DFT results

When Ag4Pb (space group C2/m) is calculated with MS-PBEl (remark: doubtful: the cells may differ in a second way, such as a distortion that only some of them made, so their differences needn't come from the stated change), the mean atomic volume is 19.4 Å3/atom. We ran hybrid DFT (HSE06) on Ge2N2O (space group Cmc21) (+1.5% uniaxial strain along [100]) and found that its mean atomic volume is 14.0 Å3/atom. Experiment gives unstrained Ge2N2O (Cmc21) a volume of 13.68 Å³/atom (diffraction). We ran DFT (PBEsol) on Ag2GeS3 (space group Cm) and found that its mean atomic volume is 22.0 Å3/atom. Experimentally, Ag2GeS3 (Cmc21) has a volume of 22.06 Å³/atom (diffraction). We ran PET-MAD-S 1.6 (machine-learned potential) on TiMoN2 (space group Pmm2, orthorhombic) and found that its mean atomic volume is 9.8 Å3/atom.